ordered Mo0.5W0.5N (P3m1); SevenNet-l3i5 (machine-learned potential); Voigt–Reuss–Hill shear modulus: 87.84 GPa; E_Hill: 243.2 GPa; highest Gamma-point phonon wavenumber of the calculated cell: 622.4 cm-1; configurational energy relative to the ordered P-6m2 structure containing 8% unlike pairs: 6.224 meV/atom; Poisson's ratio (Voigt–Reuss–Hill average): 0.384; longitudinal sound speed in the polycrystalline material: 6.182 km/s
RuMo4 (I4/mmm); SevenNet-0 (machine-learned potential) (remark: doubtful: it relaxed to a cell whose proportions differ from the given one's by over 8%); cell volume per atom: 15.7 Å3/atom
Ba3 O9 Ta1 Ti2 (Cmmm), under uniaxial strain of +0.5% in the [001] direction; PBEsol; cell volume per atom: 12.9 Å3/atom
chalcopyrite ZnGeAs2 (I-42d), under uniaxial strain of +1% in the [001] direction; PBE (remark: without LO-TO splitting); highest optical phonon frequency at Γ: 255 cm-1 [expt.: unstrained ZnGeAs2 (I-42d): highest zone-centre phonon = 276 cm⁻¹ (room-temperature micro-Raman)]
kagome LuMn6Sn6 (P6/mmm), spins alternating (0001) planes; PBE; total magnetic moment per atom: 0.00 Bohr magnetons per atom
C2 Ga1 V1 (P3m1), +2% (0001) biaxial strain, out-of-plane dimension fixed; PBEsol (remark: doubtful: the average over energy may be far from the value at the Fermi level itself, and can even change the other way); electronic density of states near the Fermi level (within about 0.4 eV): 0.366 states/eV per atom
Cr1 Li1 O1 S1 (P3m1); PBEsol (remark: not the ground state); hole effective mass (harmonic mean over directions): 2.118 m0
ordered W0.5Mo0.5Al5 (P312), at 8 gigapascals; PW91; electronic density of states near the Fermi level (within about 0.4 eV): 0.171 states/eV per atom
Li1 O3 V1 (R-3); PBEsol (remark: doubtful); theoretical direct band gap: 2.596 eV [expt.: Li1 O3 V1 (C2/c): band gap = 3.1 eV (powder, 295 K, diffuse reflectance)]
A15 Mo3Ir, +1.5% (110) biaxial strain, out-of-plane dimension fixed; r2SCAN; electronic density of states near the Fermi level (within about 0.2 eV): 1.183 states/eV per atom; elastic strain energy: 13.40 meV/atom; direction-averaged in-plane stress σ_ip (positive for tension): 9.319 GPa
ordered GeS0.5Se0.5, two-dimensional crystal; PBE0@PBE; VBM depth below vacuum: 4.79 eV
As1 Ta1 (F-43m); r2SCAN; electronic density of states near the Fermi level (within about 0.2 eV): 1.142 states/eV per atom; relative energy E_rel (reference: I41md structure): 1039 meV/atom
Co2 Mg1 O3 (P3m1), at 16 gigapascals; PBE; maximum local spin moment: 2.396 Bohr magnetons
I1 P2 S4 Sc1 (P4/mmm); r2SCAN; lattice parameter a: 4.430 Å; length of lattice vector c: 9.997 Å; density: 3.064 g/cc; average nearest-neighbor distance ⟨d_NN⟩: 2.422 Å; shortest S–X distance (X in the first shell): 2.327 Å; longest S bond length in the first coordination shell: 2.327 Å
Cu1 Ru1 Ti2 (P21/m); rev-vdW-DF2; electronic density of states near the Fermi level (within about 0.2 eV): 0.820 states/eV per atom
Cu2 K1 Se2 (I4/mmm), at 1.5 gigapascals; RPBE; electronic density of states near the Fermi level (within about 0.2 eV): 0.645 states/eV per atom
GeSi3O8 (Immm), +6.75% shear strain between [010] and [100]; PBEsol; average nearest-neighbor distance ⟨d_NN⟩: 1.771 Å; shortest Si–X distance (X in the first shell): 1.716 Å; longest Si bond length in the first coordination shell: 1.866 Å
Cs1 F1 La1 N1 (R3m); PBE; cell volume per atom: 23.1 Å3/atom
B1 LuS; rSCAN; cell volume per atom: 19.3 Å3/atom [expt.: volume = 18.85 Å³/atom (diffraction)]
TiTa3Mo4 (Cmm2), +1% biaxial strain in the (010) plane; r2SCAN; lattice parameter a: 3.239 Å; cell length b: 4.581 Å; length of lattice vector c: 18.05 Å; density: 12.09 g/cc; average nearest-neighbor distance ⟨d_NN⟩: 2.739 Å; shortest Mo–X distance (X in the first shell): 2.701 Å
ordered Ge0.5Sn0.5Se2, two-dimensional crystal, biaxially strained in plane by +3.2%; LDA; hole effective mass (harmonic mean over directions): 0.432 m0
Cr2 Li6 O7 (P21/c); PBE+U; maximum local spin moment: 2.080 Bohr magnetons
MgCdO2 (P3m1); r2SCAN+D4; cell volume per atom: 13.9 Å3/atom
Al4 As6 Ga3 P1 (Cm); AM05; hole effective mass (harmonic mean over directions): 0.177 m0